Compound; Symmetry; Case; Method; Remark; Calculated band gap [eV]; measured
C6H14Cl2N2O2Zn; #2; at a pressure of 3 GPa; RS-DDH; -; 7.22; -
Nb2Re7; #164; -; HSE06; -; 0.00; -
La2YNi9; R-3m; +3.38% shear strain between [0001] and [1-100]; OFR2; -; 0.00; -
CuGaTe2; Pm; +0.8% biaxial strain in the (001) plane; HSE06+D3(BJ); -; 0.50; CuGaTe2 (I-42d): band gap = 1.24 eV (300 K, p-type)
CaCl6K2Pb; #225; -; HSE06; -; 5.19; -
Mg5Zr4; I4/mmm; -; HSE06; -; 0.00; -
Cs2AuP; Cmcm; -; r2SCAN; -; 0.95; -
NiSi; #59; shear strain of +1.8% between the [010] and [100] directions; HSEsol; -; 0.00; unstrained NiSi (Pnma): band gap = 0 eV (a metal, no gap)
AgInGa5; P4/mmm; +2.4% biaxial strain in the (110) plane, other dimensions held; HSEsol+SOC; -; 0.00; -
C3H6Cl6Si3; P-1; at 2 GPa; DD-RSH-CAM; -; 8.29; -
Bi2O6Te; #41; -; BEEF-vdW; -; 1.59; -
TiFeSn; P63/mmc; -; SCAN+rVV10; -; 0.00; -
BaIrK2O5; #71; biaxial ε∥ = +1%, (001) plane; vdW-DF-cx; -; 0.00; -
LiZn2SbSe4; I-42m; -; HSE06; -; 1.37; -
PtGe3S4; Pmmm; -; MS2; -; 0.00; -
AsB4Ga2N5; #156; constrained to the Ga2B4N5P lattice; HSE06; -; 0.00; -
AlIn3Mo2Sc; #65; Cmmm-ordered, unlike-pair fraction 50%; PBEsol; -; 0.00; -
NiAlSn; F-43m; on the lattice of NiAlGe; HSE06; -; 0.00; -
CSi4Sn3; #8; -; HSE06; -; 0.00; -
AgMnNaTe2; #22; -; HSE06; -; 1.81; -
Ba3FeMn2O9; #156; biaxial ε∥ = +1.5%, (0001) plane; HSE06; -; 0.00; -
BiO3Sc; #9; uniaxially strained by +1.5% along [001], zero transverse strain; B3PW91; -; 4.27; -
NiO6SeSr2; #87; -; HSE06; not the ground state; 2.65; -
Pb2HfZrO6; P4/mmm; -; DD-r2SCANH; -; 3.83; -